According to DFT (PBEsol), TlCsF$_{3}$ [Pm$\bar{3}$m] has a volume of 21.1 Å³/atom.
Measurements on CaSnO3 (Pm-3m) at ambient pressure find a volume of 10.97 Å³/atom (diffraction). According to DFT-LDA, CaSnO$_{3}$ (calcium stannate) [R3m] (at 16 gigapascals) has a volume of 11.8 Å³/atom.
At the SevenNet-l3i5 (machine-learned potential) level, Ni$_{3}$Pd$_{2}$RuSi$_{3}$ [Amm2] (biaxial ε$_{∥}$ = +1.5%, (001) plane) shows a volume of 12.7 Å³/atom.
At the DFT (PBEsol) level, GaCu$_{6}$Si [Pmm2] shows a volume of 11.8 Å³/atom.
At the MACE-MPA-0 (machine-learned potential) level, Sn$_{2}$ZrGeSi$_{2}$N$_{8}$ [Pm] (-4.5% uniaxial strain parallel to [001]) shows a volume of 13.8 Å³/atom.
At the DFT-LDA level, B2 AlSc [Pm$\bar{3}$m] shows a volume of 18.1 Å³/atom.
According to PET-OMat-S (machine-learned potential), Au$_{6}$CSi$_{2}$ [P$\bar{6}$2m] has a volume of 17.4 Å³/atom.
At the DFT (r2SCAN) level, rhombohedral AlBiO$_{3}$ [R3c] (biaxial ε$_{∥}$ = -2.25%, (0001) plane) shows a volume of 10.7 Å³/atom.
At the DFT (PBE) level, Mn3Ni6InGa2 [P-3m1] (+2.4% biaxial strain in the (0001) plane) shows a volume of 13.2 Å³/atom.
At the DFT (r2SCAN) level, NiCo$_{4}$Si$_{10}$ [R$\bar{3}$m] (biaxial ε$_{∥}$ = +0.8%, (10$\bar{1}$0) plane) shows a volume of 12.7 Å³/atom.
According to DFT (PBEsol), AuPdSnBi [P3m1] has a volume of 22.3 Å³/atom.
According to PBE+D3(BJ), ordered In$_{0.5}$Ga$_{0.5}$Se [P3m1] has a volume of 26.9 Å³/atom.
According to GFN1-xTB (tight binding), CoNiSi4 [P4/mmm] (-3% biaxial strain in the (001) plane) has a volume of 14.2 Å³/atom.
At the SevenNet-0 (machine-learned potential) level, LiCs$_{2}$SbI$_{6}$ [Fm$\bar{3}$m] (biaxial ε$_{∥}$ = -0.75%, (001) plane) shows a volume of 44.4 Å³/atom.
At the DFT-LDA level, ZrGe (zirconium monogermanide) [Fm$\bar{3}$m] shows a volume of 19.3 Å³/atom.
According to PBE+U, VNaRb$_{2}$O$_{4}$ [P2$_{1}$/m] has a volume of 18.8 Å³/atom.
In experiments on PbNa (I41/acd), the volume is 31.04 Å³/atom (diffraction). At the DFT (PBEsol) level, PbNa [P4/mmm] shows a volume of 27.5 Å³/atom.
At the DFT (PBEsol) level, Pb3Ge5 [Pmm2] shows a volume of 29.1 Å³/atom.
According to rev-vdW-DF2, B$_{2}$NSb [P$\bar{6}$m2] has a volume of 15.6 Å³/atom.
At the DFT (PBE) level, KLuF4 [R-3m] shows a volume of 16.1 Å³/atom.
According to r2SCAN+D3(BJ), MoTaS$_{3}$Se [P3m1] (biaxial ε$_{∥}$ = +0.5%, (0001) plane) has a volume of 19.4 Å³/atom.
At the DFT (PBE) level, Sm3NiHg10 [Pmmm] shows a volume of 24.2 Å³/atom.
In the lab, SnTi2 (P63/mmc) at ambient pressure shows a volume of 17.81 Å³/atom (diffraction). According to PET-OMat-S (machine-learned potential), SnTi$_{2}$ [P6$_{3}$/mmc] (at 2.5 gigapascals) has a volume of 18.0 Å³/atom.
As measured, Ni (Fm-3m) has a volume of 10.94 Å³/atom (293 K, diffraction). At the EAM (force field) level, Ni (nickel) [I4/mmm] shows a volume of 10.9 Å³/atom.